Computed values

1. C5H4N2Se2 (P21/m): HSE06+D3(BJ) (remark: doubtful: it includes the strain energy of another functional's geometry) formation energy from the elements 0.1 eV/atom
2. Hf<sub>3</sub>PtS<sub>7</sub>Se (#156): rev-vdW-DF2 formation energy from the elements -1.4 eV/atom
3. Cs<sub>3</sub>Au<sub>2</sub>I (#15): PET-MAD-S 1.6 (machine-learned potential) formation energy from the elements -0.8 eV/atom
4. ordered Ga<sub>0.5</sub>Al<sub>0.5</sub>As (#8): LDA (remark: doubtful: it includes the strain energy of another functional's geometry) formation energy from the elements -0.4 eV/atom
5. ScCoC2 (Amm2): RPA@PBEsol (remark: doubtful: it includes the strain energy of another functional's geometry) formation energy from the elements -0.3 eV/atom
6. MnOsSi2 (P21): PET-OMat-S (machine-learned potential) formation energy from the elements -0.4 eV/atom
7. Sr<sub>2</sub>ScNbO<sub>6</sub> (#127): HSE06 formation energy from the elements -3.2 eV/atom
8. Ca<sub>6</sub>IrO (#162): r2SCAN formation energy from the elements -0.7 eV/atom
9. MnGeO<sub>2</sub> (#36): r²SCAN+rVV10 formation energy from the elements -1.5 eV/atom
10. SnCd<sub>2</sub>STe<sub>2</sub> (#44): vdW-DF2 (remark: doubtful: it includes the strain energy of another functional's geometry) formation energy from the elements -0.3 eV/atom
11. Zr3IrCo2 (P-3m1): SevenNet-l3i5 (machine-learned potential) (remark: not the ground state) formation energy from the elements -0.5 eV/atom
12. Co<sub>3</sub>GeSi (#63): AM05 (remark: doubtful: it includes the strain energy of another functional's geometry) formation energy from the elements -0.3 eV/atom
13. Pb<sub>4</sub>SnSe<sub>3</sub>Te<sub>2</sub> (#166): PET-OMat-S (machine-learned potential) formation energy from the elements -0.5 eV/atom
14. BeSn<sub>2</sub>HgSe<sub>4</sub> (#10): PET-OMat-S (machine-learned potential) formation energy from the elements -0.2 eV/atom
15. YbMn<sub>2</sub>Pb<sub>2</sub> (#139): PBEsol (remark: not the ground state) formation energy from the elements 0.2 eV/atom
16. ZrTe2 (P63/mmc): r²SCAN+D3(BJ) formation energy from the elements -0.9 eV/atom; vs measured: ZrTe2 (P-3m1): formation enthalpy = -294.1 kJ/mol (powder, 298.15 K, fluorine combustion calorimetry)